How well do first-principles methods describe Ho5Co4Si14 (P21/c)?

Volume. Calculations give 15.92 Å³/atom with r²SCAN. Measurements give 16.06 Å³/atom (diffraction).